Simulation summary

tr3-calcium disilicide
functional: DFT (PBEsol)
volume per atom: 21.9 Å³ per atom
expt.: CaSi2 (P-3m1): volume = 22.25 Å³/atom (diffraction)

ordered Mg<sub>0.5</sub>Zn<sub>0.5</sub>O in R3m, rhombohedral, +1.5% isotropic strain within the (0001) plane
functional: DFT-LDA
remark: without LO-TO splitting
top zone-centre optical mode: 556 1/cm

ordered Mg<sub>0.5</sub>Zn<sub>0.5</sub>Se in P3m1, trigonal, -1% isotropic strain within the (0001) plane
functional: DFT (PBEsol)
minimum optical phonon frequency ω<sub>min</sub> at the Γ point (imaginary modes negative): 50.17 1/cm
lattice thermal conductivity at 300 K, averaged over x, y and z: 10.92 W/(m·K)
lattice contribution to the thermal conductivity normal to the c axis at 300 K: 11.34 W/(m·K)
κ<sub>L</sub> along the c axis at 300 K: 10.08 W/(m·K)
lattice thermal conductivity (κ<sub>xx</sub> + κ<sub>yy</sub> + κ<sub>zz</sub>)/3 at 300 K with one isotope per element: 11.49 W/(m·K)

NaCl-type silver monochloride, pressurized to 4 GPa
functional: DFT (PBEsol)
electron effective mass: 0.25 m₀
expt.: AgCl (Fm-3m) at ambient pressure: electron mass = 0.43 m_e (polaron)

AlB2-type niobium diboride
functional: DFT (PBEsol)
remark: without LO-TO splitting
top zone-centre optical mode: 811 1/cm

hexagonal close-packed elemental lithium
functional: DFT (PBEsol)
remark: without LO-TO splitting
top zone-centre optical mode: 325 1/cm

ordered Rb<sub>0.25</sub>K<sub>0.75</sub>H in Pm-3m, cubic
functional: DFT (PBEsol)
B<sub>0</sub>: 14 GPa

Ni<sub>3</sub>O<sub>2</sub> in R-3m, rhombohedral
functional: DFT (PBE)
volume per atom: 11.5 Å³ per atom

GeNbTa in P3m1, trigonal
functional: DFT (PBEsol)
Debye temperature from elastic wave velocities: 242.8 K

platinum, +1.2% isotropic strain within the (001) plane
functional: MACE-MPA-0 (machine-learned potential)
E(ε) − E(0): 2.044 meV per atom
average in-plane stress (tensile positive): 1.659 GPa

rock-salt PbSe in Fm-3m
functional: r2SCAN meta-GGA
electron effective mass: 0.15 m₀
expt.: electron mass = 0.07 m_e (300 K)

ordered Zr<sub>0.5</sub>Ti<sub>0.5</sub>O<sub>2</sub> in I4<sub>1</sub>/amd, tetragonal
functional: PET-OMAD-S (machine-learned potential)
B<sub>0</sub>: 194 GPa
expt.: Zr0.5Ti0.5O2 (columbite-type (alpha-PbO2), disordered cations, Pbcn): bulk modulus = 144 GPa (ceramic, 300 K, high-pressure x-ray diffraction)

Ca2PdO3 in Immm
functional: LAK
volume per atom: 13.6 Å³ per atom

B1 rubidium bromide
functional: HSE06@PBE
calculated minimum direct band gap: 5.468 eV
expt.: band gap = 7.7 eV (single crystal)

cubic zirconium(IV) carbide, pressurized to 12 GPa
functional: DFT (PBEsol)
volume per atom: 12.2 Å³ per atom
expt.: ZrC (Fm-3m) at ambient pressure: volume = 12.98 Å³/atom (298 K, diffraction)

reidite (zirconium(IV) silicate) in I4<sub>1</sub>/a, tetragonal
functional: DFT (PBEsol)
Voigt–Reuss–Hill shear modulus: 110.0 GPa
E<sub>Hill</sub>: 286.9 GPa
stiffness matrix element C11: 436.9 GPa
stiffness matrix element C12: 193.3 GPa
stiffness matrix element C13: 153.8 GPa
expt.: ZrSiO4 (phase not stated): shear modulus = 109 GPa (isotropic average); ZrSiO4 (zircon, I41/amd): Young's modulus = 195 GPa (ceramic, 298 K, monolithic, average of four samples, flexure load-deflection)